Simulation summary

We ran r²SCAN+D3(BJ) on beta-indium monoselenide (P6_3/mmc) (remark: doubtful: it includes the strain energy of another functional's geometry) and found that its formation energy from the elements is -0.66 eV per atom. As measured, InSe (phase not stated) has a formation enthalpy of -120 kJ/mol. We ran revTPSS on Cs2PdHgICl5 (I4mm) (remark: doubtful: it includes the strain energy of another functional's geometry) and found that its formation energy from the elements is -1.13 eV per atom. We ran GGA-PBEsol on ordered Hf0.5Ti0.5O2 (P2/c) (remark: doubtful: it includes the strain energy of another functional's geometry) and found that its formation energy from the elements is -3.29 eV per atom. Measurements on HfTiO4 (orthorhombic alpha-PbO2 type, disordered, Pbcn) find a formation enthalpy of -2034 kJ/mol, or -3.513 eV/atom (powder, 298 K, oxide-melt solution calorimetry with tabulated oxide enthalpies). When SSeV (P3m1) is calculated with SevenNet-l3i5 (machine-learned potential) (remark: doubtful: it includes the strain energy of another functional's geometry), the formation energy from the elements is -0.73 eV per atom. We ran GGA-PBEsol on LiN3Na2O6 (Imm2) and found that its formation energy from the elements is -0.95 eV per atom. We ran PET-MAD-S 1.6 (machine-learned potential) on CNTi2 (P4/mmm) and found that its formation energy from the elements is -1.55 eV per atom. We ran PET-OMat-S (machine-learned potential) on CrN5Zr4 (Immm) and found that its formation energy from the elements is -1.50 eV per atom. When Ge4Li9 (P6_3/mmc) is calculated with GGA-PBE, the formation energy from the elements is -0.35 eV per atom. We ran r²SCAN on Ga3Ge2 (R-3m) (remark: doubtful: it includes the strain energy of another functional's geometry) and found that its formation energy from the elements is 0.32 eV per atom. We ran revPBE on BiRh2SbZr2 (R3m) (remark: doubtful: it includes the strain energy of another functional's geometry) and found that its formation energy from the elements is -0.85 eV per atom. When zinc silicon nitride (ZnSiN2) (R3m) is calculated with LDA, the formation energy from the elements is -1.03 eV per atom. When Ge2NiTi (Pmn2_1) is calculated with optB88-vdW (remark: doubtful: it includes the strain energy of another functional's geometry), the formation energy from the elements is -0.23 eV per atom.